formula	space group	case	functional	remark	result	measured
TiNb3O6	R-3	-	BSE on r2SCAN	-	O K-edge linear dichroism 1.03 Mb; E_CBM − E_peak for the first O K-edge XANES peak (BSE) 0.2 eV	-
V6Mo5Fe	Immm, no. 71	-	r2SCAN meta-GGA	-	CIELAB a* − b* -4.3	-
Gd3GaO6	Cmc2_1, no. 36	-	r2SCAN meta-GGA	-	minimum optical phonon frequency at q = 0 72 cm-1	-
Cu3SbTe4	I-42m, no. 121	-	r2SCAN+rVV10	-	calculated band gap E_g 0.00 eV	-
LiInSnO4	Imma	-	HSE06 hybrid DFT	-	calculated band gap E_g 3.93 eV	-
Li4TiO4	Cmcm, no. 63	-	r2SCAN meta-GGA	-	high-frequency dielectric constant ε_∞ 3.10	-
HfVO4	P2/c, no. 13	temperature: 300	Boltzmann equation in r2SCAN+U	without scattering by spins	κ_l,avg at T = 300 K from r²SCAN+U 8.30 W/(m·K); lowest directional κ_L at 300 K (r2SCAN+U, phonon BTE) 6.02 W/(m·K); ratio of maximum to minimum directional lattice thermal conductivity at 300 K from the Boltzmann transport equation with r2SCAN+U 1.61	-
TbZnSn	P63/mmc	-	r2SCAN meta-GGA	-	elastic shear modulus 50 GPa; Young's modulus (Y) 122 GPa	-
Ni3ZnSi2	P1, no. 1	-	r2SCAN meta-GGA	-	heat of formation -0.43 eV per atom	-
Li2BaSiTe4	I-42m, no. 121	-	HSE06 hybrid DFT	-	calculated minimum direct energy gap 1.41 eV; calculated band gap with SOC 1.39 eV; ρ_calc 4.53 g/cm³; signed distance to the hull of all other phases (positive above) -26 meV per atom	-
orthorhombic LaTiO3	Pnma	-	r2SCANh	-	V/N 12.5 Å³ per atom	volume 12.52 Å³/atom (diffraction)
YCuS2	Pnma, no. 62	-	derived from AMSET without the carriers' screening of phonons (r2SCAN's bands fitted to HSE06's, with spin-orbit coupling), and from the phonons' Boltzmann equation (r2SCAN)	-	maximum n-type thermoelectric figure of merit at 600 K (κ_L scaled from 300 K) 0.556	-